formula	space group	system	method	remark	net magnetic moment μ [Bohr magnetons per atom]	measured
Mn2AlGaN	P4/mmm	-	HSE	-	1.46	-
Gd2Mn2O7	C2/m	uniaxially strained by -3.6% along [100], zero transverse strain	GGA-PBEsol	-	1.82	-
Fe2AlB2	Cmmm	-	PBEsol+SOC	-	0.47	saturation moment per atom = 0.48 μB (2 K, saturation magnetisation)
Ni5Cu	P-6m2	-1.5% biaxial strain in the (0001) plane	HSE	-	0.72	-
CuCl2	-	2D form, -2.4% in-plane uniaxial strain perpendicular to the shortest lattice vector	GGA-PBEsol	-	0.32	-
ErCoC	P4_2/mmc	under uniaxial strain of -1.6% in the [100] direction	r²SCAN	doubtful: the cells may be in different spin or electronic states, so their differences needn't come from the stated change	1.31	-
PdCo2Pt5Ni2	P2/m	under uniaxial strain of -2% in the [100] direction	vdW-DF2	-	0.66	-
ScNbMnFe	P4_2/mmc	biaxial ε∥ = +4.5%, (001) plane	GGA-PBEsol	-	0.16	-
FeAlSn	I4mm	-	PBEsol+SOC	-	0.33	-
BaLaMnO4	I4mm	-	GGA-PBEsol	-	0.55	-
Ba2RuCdO6	Fm-3m	on the lattice of Ba2RuZnO6	HSE	-	0.20	-
Fe3Ni	P2/m	uniaxially strained by +2% along [100], zero transverse strain	LDA (VWN)	-	2.01	-
CsMnVF6	P-31c	-	r²SCAN	-	0.78	-
RuIrCo6	Pmm2	-	r²SCAN	-	1.38	-
SrMnNiGe2	F222	F222 ordering	r²SCAN	-	0.74	-
Fe3Co4Pt3	P3m1	-	HSE	-	1.79	-